formula & symmetry & case & experiment & functional & formation energy [eV/atom] \\
\hline
orthorhombic aluminium tungstate & - & - & - & DFT-PBE & -2.43 \\
ZrSeS & P3m1 & - & - & r2SCAN+D4 & -1.69 \\
CaC2-type cerium dicarbide & - & - & formation enthalpy -97.1 kJ/mol (tetragonal, 298 K) & r2SCAN+rVV10 & -0.31 \\
rutile-type ferrous fluoride & - & - & formation enthalpy -705.8 kJ/mol (298.15 K) & DFT-PBEsol & -1.86 \\
La$_{3}$LuSe$_{6}$ & Pnnm & - & - & DFT-PBEsol & -2.00 \\
hexagonal lanthanum oxysulphide & P-3m1 & - & formation enthalpy -1724 kJ/mol (powder, average of compiled experimental values) & r2SCAN0 & -3.56 \\
orthorhombic iridium monosilicide & - & - & formation enthalpy -128 kJ/mol (298 K) & DFT-r2SCAN & -0.74 \\
dipotassium sulfide (K$_{2}$S) & Fm-3m & - & formation enthalpy -376 kJ/mol (298 K) & revTPSS & -1.12 \\
NaCl-type caesium fluoride & - & - & formation enthalpy -553.5 kJ/mol (cubic, 298 K) & DFT-PBEsol & -2.66 \\
delafossite silver indium oxide & R-3m & - & - & DFT (LDA) & -1.25 \\
NaCl-type lanthanum monosulphide & - & on the r2SCAN+rVV10 structure & formation enthalpy -456 kJ/mol, or -2.363 eV/atom (298 K) & RPA & -2.31 \\
orthorhombic BaBr2 & Pnma & - & formation enthalpy -755 kJ/mol, or -2.61 eV/atom (298 K) & B3LYP & -2.52 \\